SrTiO$_3$ (strontium titanium oxide) [R$\bar{3}$c] was studied in GW (G₀W₀@r2SCAN), where its calculated least direct gap equals 3.52 eV, its calculated band gap with spin-orbit coupling equals 3.50 eV and its calculated least direct gap with spin-orbit coupling equals 3.50 eV. In the lab, SrTiO3 (Pm-3m) shows a smallest direct gap of 3.85 eV (spectroscopic ellipsometry at room temperature). In the lab, SrTiO3 (cubic perovskite, Pm-3m) shows a band gap of 3.2 eV.
hexagonal AgCoO$_2$(0001) on top of HfO$_2$(011) (Pbca) was studied in r2SCAN+rVV10 with HSE06 band edges (remark: this method missed its lab check), where its conduction offset (film less substrate) equals -0.13 eV.
Ce2VCdAs2O2 [P-4m2] was studied in r2SCAN, where its band centre from the Fermi level (filled shells, Ce 4f) equals -0.76 eV.
Within r2SCAN, a GaN channel with an amorphous Al$_{0.8}$Sm$_{0.2}$O$_{1.09}$N$_{0.27}$ dielectric (remark: a learned potential made the glass) is found to have an insulator density of 4.091 g/cm³ and an insulator's optical permittivity of 3.310.